(110)-oriented Fe$_5$CoNi$_4$ surface (P4/mmm), 5.2 Å thick by r²SCAN -> net magnetization 2.0 μB per atom
Sc4IrCu2Zn (R-3m), (10-10) surface, 5.3 Å film by HSE -> work function φ 3.4 eV
ZrWMo2S8 (P3m1), Bi substituting for Zr, 1 in 4 by rev-vdW-DF2 -> density of electronic states g(E) within roughly 0.4 eV on either side of the Fermi level 0.147 states/eV per atom
CsCl-type ScAu by r²SCAN -> lattice constant a 3.384 angstrom; vs experiment: a = 3.369 Å (experimental lattice constant quoted from earlier work)
(10$\bar{1}$0)-oriented Nb$_2$Co$_3$Sn surface (P6$_3$/mmc), 4.3 Å thick by LDA -> net magnetization 0.2 μB per atom
CuAlTe$_2$ (I$\bar{4}$2d), Nb$_\text{Cu}$ defect, 1 in every 8 substituted by MACE-MPA-0+D3(BJ) (machine-learned potential) -> substitution energy 2.7 eV
PuB$_2$C (R$\bar{3}$m) by HSE -> net magnetization 1.2 μB per atom
Ta$_3$Te$_2$Se$_4$ (Cm) by rVV10 -> average volume per atom 25 Å³/atom
(100)-oriented orthorhombic YVO$_3$ surface, 11.2 Å thick by HSE -> largest single-site spin moment (m$_{max}$) 1.621 μ_B
BaAuNiF6 (C2) by HSE -> largest single-site spin moment (m$_{max}$) 1.793 μ_B
Be$_4$B (P4/nmm), Zn$_\text{Be}$ defect (11-fold site), 2.5% Zn substitution by r2SCAN+D4 -> density of electronic states g(E) within roughly 0.4 eV on either side of the Fermi level 0.082 states/eV per atom
TeP$_2$O$_6$F$_2$ (P$\bar{3}$) by LDA -> calculated bandgap 3.8 eV
Ta$_2$Mo$_2$Se$_5$Te$_3$ (P3m1) by LDA -> density of electronic states g(E) within roughly 0.4 eV on either side of the Fermi level 0.423 states/eV per atom, largest single-site spin moment (m$_{max}$) 0.000 μ_B
(010)-oriented Sr$_2$Ga$_2$Ge surface (C2/m), 4.2 Å thick by r²SCAN -> density of electronic states g(E) within roughly 0.2 eV on either side of the Fermi level 0.725 states/eV per atom
RuPt$_2$Ni$_2$Al$_5$ (P4mm), neutral Pt$_\text{Ni}$ defect (14-fold site), 40-atom supercell by HSE -> density of electronic states g(E) within roughly 0.4 eV on either side of the Fermi level 0.267 states/eV per atom
(110)-oriented Ti$_3$GaO surface (Cmcm), 5.9 Å thick by GGA-PBEsol -> calculated bandgap 0.0 eV; vs experiment: bulk Ti3GaO (Cmcm): band gap 0 eV (metallic, no gap)
V$_2$W$_5$, film with its surfaces parallel to the (001) planes, ~14 Å thick ({310} of the parent cubic lattice) by HSE -> density of electronic states g(E) within roughly 0.2 eV on either side of the Fermi level 0.492 states/eV per atom
namansilite (NaMnSi$_2$O$_6$) by MACE-MPA-0 (machine-learned potential) -> average volume per atom 11 Å³/atom; vs experiment: volume 10.60 Å³/atom (diffraction)
MgZn$_7$S$_7$Se (P3m1), neutral V$_\text{Zn}$ defect (site 2 of 7), 48-atom supercell by GGA-PBEsol (remark: doubtful: the moment doesn't fit the electron count, so bands are partly filled on this k-mesh) -> calculated largest energy gap near the Fermi level 1.646 eV, calculated energy of the lowest unoccupied state relative to the highest occupied state 0.000 eV
(100)-oriented SrAgZn$_2$In surface (Imm2), 6.5 Å thick by optPBE-vdW -> work function φ 3.6 eV
Mn2Ge (P63/mmc), (10-10) surface, 14.2 Å film by GGA-PBEsol -> net magnetization 1.5 μB per atom
Mg2HgZnTe4 (P-4m2), Ga substituting for Zn, 1 in 4 by GGA-PBEsol (remark: doubtful) -> total spin moment per cell 0.500 μ_B, largest single-site spin moment (m$_{max}$) 0.118 μ_B
PbZnTe$_2$ (P3m1) by evGW0@r2SCAN -> calculated bandgap 1.0 eV
Ti$_2$Co$_2$Ni$_2$GaAl (P$\bar{4}$m2), neutral V$_\text{Al}$ defect, 32-atom supercell, elemental reference states by PET-OMat-S (machine-learned potential) -> formation energy E$_f$ 3.2 eV